Simulation summary

Compound & Symmetry & System & Theory & Remark & Calculated bandgap [eV] & experiment \\
\hline
rhombohedral Ti7CN6 & R-3m & - & WC & - & 0.00 & - \\
monoclinic Li4Cd2SiGeO8 & Pm & - & DFT-PBEsol & - & 2.65 & - \\
Mo2SSe3 & P-6m2 & - & GFN1-xTB (tight binding) & doubtful: it relaxed to a cell whose proportions differ from the given one's by over 8% & 0.33 & - \\
M'-yttrium tantalate & P2/c & under biaxial strain of -1.2% in the (010) plane & HSE06@PBE & - & 5.93 & YTaO4 (P2/c): optical gap = 5.1 eV (at an unstated temperature, from absorption and luminescence, on a powder) \\
monoclinic Ge6Sn2Se7Te & Pm & under biaxial strain of +3% in the (001) plane & rev-vdW-DF2 & doubtful: the gap is so narrow that the bands may be crossed or inverted & 0.12 & - \\
MgLu2O4 & I4/mmm & - & HSE06@PBE & - & 4.92 & - \\
rhombohedral CuInO2 (copper indium oxide) & R3m & cell parameters taken from CuGaO2 & DFT-r2SCAN & - & 0.00 & - \\
trigonal ordered Ge0.5Si4.5C & P3m1 & - & DFT-PBE & - & 0.00 & - \\
high quartz (silicon dioxide) & - & -4.5% uniaxial deformation along [1-100], cell otherwise fixed & HSE06@PBE & - & 7.53 & unstrained SiO2 (α-quartz, P3121): band gap = 8.9 eV \\
SrBaRu2O6 & P4/mmm & - & revPBE & - & 0.00 & - \\
Zr2WGe6 & C222 & +3% shear strain between [100] and [010] & DFT-PBEsol & - & 0.00 & - \\
tetragonal ordered Sn0.0625Si0.4375Ge0.5 & P-4m2 & under an applied pressure of 6 GPa & PBE0@PBE & - & 1.27 & - \\